Benchmark for YbNi2Ge2 (I4/mmm)

Lattice constant a
- calculated, r2SCAN meta-GGA: 4.014 Å
- measured: 4.001 Å (CeAl2Ga2 type)

Lattice constant c
- calculated, r2SCAN meta-GGA: 9.874 Å
- measured: 9.733 Å (tetragonal ThCr2Si2-type)

Band gap
- calculated, HSE06 hybrid DFT: 0.00 eV
- calculated, r2SCAN meta-GGA: 0.00 eV
- calculated, WC: 0.00 eV
- calculated, GGA-PBEsol: 0.00 eV
- measured: 0 eV (a metal, no gap)